Calculated properties

When boron nitride (BN) (#166) is calculated with rev-vdW-DF2, the mean atomic volume is 8.9 A^3/atom. When BN (F-43m) is measured, the volume is 5.91 Å³/atom (diffraction).
We ran r²SCAN on cesium selenite (Cs2SeO3) (#164) and found that its mean atomic volume is 25.1 A^3/atom.
When Ge5Si7As2 (#156) is calculated with r2SCAN+D4, the mean atomic volume is 21.7 A^3/atom.
When TmAgTe2 (#156) is calculated with r2SCAN+rVV10, the mean atomic volume is 30.6 A^3/atom.
When CaMnSiS4 (#15) is calculated with r²SCAN, the mean atomic volume is 22.5 A^3/atom.
We ran r2SCAN+rVV10 on In6Te5 (R-3m) and found that its mean atomic volume is 31.8 A^3/atom.
When Sn4S5 (#198) is calculated with r2SCAN+rVV10, the mean atomic volume is 27.1 A^3/atom.
We ran r2SCAN+U on GaV2O4F (C2/m) and found that its mean atomic volume is 12.5 A^3/atom.